TASK run on ordered Cs1.5Li0.5CdSn (No. 12) finished: theoretical VBM–CBM gap = 0.91 eV
HSE06 run on BeY2O4 (No. 62) finished: theoretical VBM–CBM gap = 5.77 eV
an optimally tuned hybrid with spin-orbit coupling run on ScTlS2 (No. 194) finished: theoretical VBM–CBM gap = 1.43 eV; vs experiment: band gap = 1.51 eV (optical)
r2SCAN run on Cu4AsTe3 (Cmm2) finished: theoretical VBM–CBM gap = 0.00 eV
HSE06 run on Hf2Br3Cl3 (Pmmn) finished: theoretical VBM–CBM gap = 0.74 eV
GW (G0W0 from r2SCAN) run on NaKSO4 (No. 156) finished: theoretical VBM–CBM gap = 9.09 eV
DD-r2SCANH with spin-orbit coupling run on K2PdBr2F2 (Cmmm) finished: theoretical VBM–CBM gap = 3.64 eV
HSE06 run on Ag3NbS4 (P-43m) finished: theoretical VBM–CBM gap = 2.56 eV
r2SCAN run on LiTi2V2O6 (C2) finished: theoretical VBM–CBM gap = 0.00 eV
HSE06 run on HfZrBr4F2 (P2/m) finished: theoretical VBM–CBM gap = 1.18 eV
DD-r2SCANH with spin-orbit coupling run on WCdPb2O6 (No. 225) finished: theoretical VBM–CBM gap = 3.45 eV
HSE06 run on SrAlGeCl (P3m1) finished: theoretical VBM–CBM gap = 1.37 eV
HSE06 run on Zn2CaP2 (No. 164) finished: theoretical VBM–CBM gap = 1.51 eV
HSE06 run on RbAu3S2 (P63/mmc) finished: theoretical VBM–CBM gap = 1.69 eV
HSE06 run on BaNiC2 (P4/mmm) finished: theoretical VBM–CBM gap = 0.00 eV
HSE06 run on tetragonal GaAgS2 finished: theoretical VBM–CBM gap = 2.13 eV; vs experiment: band gap = 2.64 eV (optical absorption edge)
HSE06 run on Sn2Hf5Se12 (No. 166) finished: theoretical VBM–CBM gap = 0.35 eV
r2SCAN+U run on MnCs3F7 (No. 127) finished: theoretical VBM–CBM gap = 2.60 eV
DD-r2SCANH with spin-orbit coupling run on ordered Hg0.8Cd0.2O (No. 5) finished: theoretical VBM–CBM gap = 2.63 eV
HSE06 run on LuOCl (No. 129) finished: theoretical VBM–CBM gap = 6.28 eV
HSE06 run on Pb2AuBr3F2 (Cmcm) finished: theoretical VBM–CBM gap = 2.12 eV
PBE run on double perovskite GdBa2SbO6 finished: theoretical VBM–CBM gap = 3.64 eV; vs experiment: band gap = 4.46 eV (UV-Vis reflectance)
DD-RSH-CAM with spin-orbit coupling run on CaSrSi (No. 62) finished: theoretical VBM–CBM gap = 0.80 eV
HSE06 run on DyLiS2 (No. 166) (remark: 4f levels left out) finished: theoretical VBM–CBM gap = 2.70 eV
r2SCAN run on IrOs3Hf9Si (No. 194) finished: theoretical VBM–CBM gap = 0.00 eV
HSE06 run on PdNaRbH2 (No. 129) finished: theoretical VBM–CBM gap = 0.93 eV
HSE06 run on CsCl-type RbCl finished: theoretical VBM–CBM gap = 6.50 eV; vs experiment: RbCl (rocksalt, Fm-3m): band gap = 8.2 eV (80 K, direct, Γ15(3/2)-Γ1 interband threshold, optical absorption)
r2SCAN run on Ga2RhSc (No. 63) finished: theoretical VBM–CBM gap = 0.00 eV
r2SCAN run on ScZrPt2 (Fm-3m) finished: theoretical VBM–CBM gap = 0.00 eV
HSE06 run on hexagonal La2O3 (No. 164) finished: theoretical VBM–CBM gap = 5.28 eV; vs experiment: band gap = 6.0 eV
r2SCAN run on CuSi2N3 (No. 44) finished: theoretical VBM–CBM gap = 1.93 eV
r2SCAN run on Cu6GdO8I (No. 225) finished: theoretical VBM–CBM gap = 0.00 eV